First-principles data

MACE-MPA-0 (machine-learned potential) run on rhombohedral ordered HgTe0.5S0.5 [#166] finished: formation energy per atom = 0.0 eV atom⁻¹
r2SCAN+rVV10 run on cubic SrMnO3 (strontium manganite) [#221] finished: VRH shear modulus G = 128.8 GPa, Young's modulus E in the Hill approximation = 319.3 GPa, maximum local spin moment = 2.679 Bohr magnetons, ν_H = 0.239, longitudinal wave velocity of the polycrystalline aggregate = 8.045 km/s, polycrystalline shear wave velocity = 4.709 km/s [measured: ordered moment 2.6 μB (cubic, for Mn, 77 K)]
PBEsol run on Co6PtNi [P-6m2], +0.8% uniaxial strain along [0001] finished: atomic volume = 11 Å3/atom
PBEsol run on MnFe2 [Cmme] finished: near-Fermi-level density of states (DOS, window half-width ≈ 0.2 eV) = 1.279 states/eV per atom, spin polarization P close to the Fermi level = 47.31 %, maximum local spin moment = 2.157 Bohr magnetons
PBE+D3(BJ) run on trigonal MoVS3Te [#156] finished: net spin moment = 0.1 μB per atom
PBE+D3(BJ) run on orthorhombic ordered Sb2S1.5Se1.5 [#26], +3.6% strain applied along the [001] axis finished: unit cell dimension a = 3.898 Å, lattice parameter b = 11.03 Å, cell parameter along the c axis = 11.74 Å, density ρ = 5.398 g/cm^3, average nearest-neighbour interatomic distance = 2.623 Å, shortest S nearest-neighbour distance = 2.581 Å
PBE run on ZrO2 [P42/nmc], +1.2% biaxial strain in the (001) plane finished: lattice strain perpendicular to the (001) planes = -0.461 %
PBEsol run on orthorhombic CdHgPBr [#25], at 4 GPa finished: computed lowest direct band-gap energy E_dir = 1.229 eV
PBEsol run on L12 PtAu3 [#221], -1% strain applied along the [111] axis (remark: doubtful: the k-mesh, or the interpolation on it, may be too coarse) finished: near-Fermi-level density of states (DOS, window half-width ≈ 0.2 eV) = 0.458 states/eV per atom, ⟨v_F⟩ = 6.864 10⁵ m/s
Stillinger-Weber (force field) run on hexagonal ordered Hg0.5Zn0.5S [#186] finished: C44 = 23.27 GPa, ν_H = 0.353, longitudinal wave velocity of the polycrystalline aggregate = 4.502 km/s, polycrystalline shear wave velocity = 2.145 km/s, Debye characteristic temperature from elastic data = 255.1 K
PET-MAD-S 1.6+D3(BJ) (machine-learned potential) run on Hf5S6Se4 [P-3m1], P-3m1 order with 20% unlike pairs finished: ΔE relative to the P3m1 configuration = -0.609 meV per atom
r2SCAN run on W2MoN3 [Imm2], -1.2% biaxial strain in the (001) plane finished: near-Fermi-level density of states (DOS, window half-width ≈ 0.4 eV) = 0.508 states/eV per atom, strain-induced change in total energy = 7.488 meV per atom, mean in-plane stress σ_∥ (positive = tensile) = -9.884 GPa
r2SCAN run on tetragonal Nd2CuO4 (neodymium cuprate) [#139], +4.5% strain applied along the [100] axis (remark: doubtful: the cells may be in different spin or electronic states, so their differences needn't come from the stated change) finished: net spin moment = 0.8 μB per atom
PBE run on tetragonal ZnGa2Se4 (zinc gallium selenide) [#82], in the ZnIn2Se4 lattice finished: min. optical phonon freq. at Γ (imag. as negative) = 74.89 cm^-1
MS2 run on HfS2 (hafnium disulfide), two-dimensional (2D) nanosheet, +1.5% equibiaxial in-plane strain finished: directional harmonic mean hole mass ⟨1/m_h*⟩⁻¹ = 0.276 mₑ, strain-induced change in total energy = 4.615 meV per atom, mean in-plane stress (σ_xx + σ_yy)/2 (negative in compression) = 1.442 N/m
PET-OMat-S (machine-learned potential) run on cubic STO [#221], +1% strain applied along the [001] axis finished: atomic volume = 12 Å3/atom [measured: unstrained SrTiO3 (Pm-3m): volume 11.91 Å³/atom (diffraction)]
GW (G0W0@PBEsol) run on 4H-silicon carbide finished: computed bandgap energy = 3.1 eV [measured: band gap 3.26 eV (4H, 300 K)]
HSE06@PBE run on Y2C2N4O [C2/c], +0.5% biaxial strain in the (001) plane finished: computed bandgap energy = 4.8 eV
PBEsol run on rocksalt hafnium nitride [#225] finished: formation energy per atom = -1.9 eV atom⁻¹ [measured: formation enthalpy -88.2 kcal/mol, or -1.91 eV/atom (B1, 298 K)]
GFN1-xTB (tight binding) run on rock-salt GaN [Fm-3m] finished: ΔE relative to the WZ phase = 380.8 meV per atom
PBEsol+D3(BJ) run on monoclinic CdHg2S3 [#8], biaxially strained by -1% in the (100) plane finished: atomic volume = 24 Å3/atom
PBE run on TlPbI3 [Cmcm], +4.5% shear strain between [001] and [100] (remark: without LO-TO splitting) finished: maximum zone-center phonon frequency (no LO-TO splitting) = 98 cm^-1
PBEsol run on Ru3Si [Fm-3m] finished: formation energy per atom = 0.0 eV atom⁻¹
rVV10 run on monoclinic ordered WSe0.25Te1.75 [#6] finished: atomic volume = 26 Å3/atom